Simulation summary

DFT (PBE) run on IrCsSe2 (R-3m) finished: volume = 26.0 Å^3/atom
r2SCAN+rVV10 run on SnRh2Te2 (P63/mmc) finished: volume = 22.0 Å^3/atom
r2SCAN+rVV10 run on trippkeite (CuAs2O4) finished: volume = 14.4 Å^3/atom; vs observed: volume 14.69 Å³/atom (diffraction)
r2SCAN+rVV10 run on LiVF3 (P21/c) finished: volume = 10.2 Å^3/atom
DFT (PBE) run on Pd3K2S4 (Fddd) finished: volume = 24.4 Å^3/atom
r2SCAN+rVV10 run on RbCsSe (P4/mmm) finished: volume = 45.3 Å^3/atom
r2SCAN meta-GGA run on NbTiZrAs (I-4) finished: volume = 18.2 Å^3/atom
r2SCAN meta-GGA run on Ga2Co6Mn3Ge6 (R-3m) finished: volume = 13.8 Å^3/atom